SevenNet-l3i5+D3(BJ) (machine-learned potential) predicts that indium selenide iodide in C2/m (remark: doubtful: it relaxed to a cell whose proportions differ from the given one's by over 8%) has a bulk modulus B of 18 GPa.

DFT (PBEsol) gives Co4P4SeS3 in R3 a longitudinal sound speed in the polycrystalline material of 7.847 km s⁻¹, a polycrystalline transverse sound velocity of 4.840 km s⁻¹ and a Debye temperature (elastic) of 675.3 K.

HSE06 hybrid DFT predicts that Cs2MgI2Cl2 in I4/mmm (-0.75% uniaxial strain along [100]) has a V/N of 37.9 Å3/atom.

HSE06 hybrid DFT gives CaCuO2 in P4/mmm a min. optical phonon freq. at Γ (imag. as negative) of 161.9 1/cm.

HSE06 hybrid DFT predicts that potassium hexafluorotantalate(V) in R-3 has a computed Eg of 8.69 eV.

PET-MAD-S 1.6+D3(BJ) (machine-learned potential) gives Na2Be2AsP in C2/m a polycrystalline shear modulus in the Voigt-Reuss-Hill approximation of 41.67 GPa, a Hill Young's modulus EH of 97.60 GPa, a highest zone-center phonon frequency of the computed cell of 653.4 1/cm, an enthalpy of mixing ΔH_mix from the P63/mmc end members NaBeP and NaBeAs of 2.736 meV per atom, a Poisson's ratio νH in the Hill approximation of 0.171 and a longitudinal sound speed in the polycrystalline material of 6.210 km s⁻¹.

r2SCAN meta-GGA gives Cs4RbCuO2Te in P4/mmm a formation enthalpy of -1.19 eV atom⁻¹.

HSE06 hybrid DFT gives CuGaSiSe4 in I-4 a computed lowest direct band-gap energy E_dir of 2.634 eV.

RPA@r2SCAN gives LaSc3O6 in R3 a formation enthalpy of -3.77 eV atom⁻¹.

r2SCAN+rVV10 predicts that Y2NiAg in Amm2 has an electronic DOS in a window of about ±0.2 eV centered on the Fermi energy of 0.627 states/eV per atom and a ⟨vF⟩ of 4.149 10⁵ m/s.

PBEsol+SOC predicts that TiAg5 in P4/mmm (lattice parameters set to HfAg5 values) has a magnetic moment per atom of 0.17 Bohr magnetons per atom.

HSE06+D3(BJ) gives W2S3Te in P3m1 (under uniaxial strain of -1% in the [11-20] direction) a computed Eg of 0.93 eV.

r2SCAN meta-GGA predicts that YCu3AgZn2 in Fmm2 has an electronic DOS in a window of about ±0.4 eV centered on the Fermi energy of 0.409 states/eV per atom, a highest zone-center phonon frequency of the computed cell of 251.3 1/cm and an enthalpy of mixing ΔH_mix from the I4/mmm end members YCu4Zn2 and YAg4Zn2 of 23.19 meV per atom.

r2SCAN meta-GGA gives MgPbSn2Te4 in P2/m (under biaxial strain of +3% in the (001) plane) a distance from lead to the furthest atom in its first coordination sphere of 3.232 angstrom and a lattice strain perpendicular to the (001) planes of -2.888 %.

DFT (PBEsol) gives TaNbPt2Pd8 in C2/m (+1.5% uniaxial strain along [100]) a V/N of 15.0 Å3/atom.

DFT (PBEsol) gives SrCaS6 in P-4 an ε∞ (isotropic average) of 7.676 and a mean long-wavelength refractive index of 2.771.

AM05 predicts that quaternary Heusler MnCoNiSn (under biaxial strain of +0.5% in the (001) plane) has a magnetic moment per atom of 1.18 Bohr magnetons per atom. Experiment gives unstrained MnCoNiSn (F-43m) a saturation moment per atom of 1.2 μB (5 K, magnetisation isotherm to 50 kOe).

r2SCAN meta-GGA gives CaRuO4 in I41/a ((001) plane strained biaxially by +1%, remaining dimensions unchanged) a largest on-site spin moment of 0.906 μ_B, an E_strain of 1.697 meV per atom and a mean biaxial stress (tension positive) of 2.054 GPa.

WC gives CsLiTeCl6 in P312 a computed Eg of 3.11 eV.

HSE06 hybrid DFT predicts that δ-gallium sesquioxide (at a pressure of 6 GPa) has a computed lowest direct band-gap energy E_dir of 4.695 eV. Experimentally, Ga2O3 (β, C2/m) at ambient pressure has a smallest direct gap of 4.9 eV (ARPES).

WC predicts that AgGaI4 in I-4 (at a pressure of 3 GPa) has a V/N of 32.3 Å3/atom.

HSE06 hybrid DFT gives Sc2Ru3Al in Cmmm a Debye temperature (elastic) of 424.2 K.

SG4 predicts that VNb4 in C2/m has a V/N of 16.7 Å3/atom.

DFT (PBEsol) predicts that LaAlTa2O8 in Imm2 has a V/N of 13.0 Å3/atom.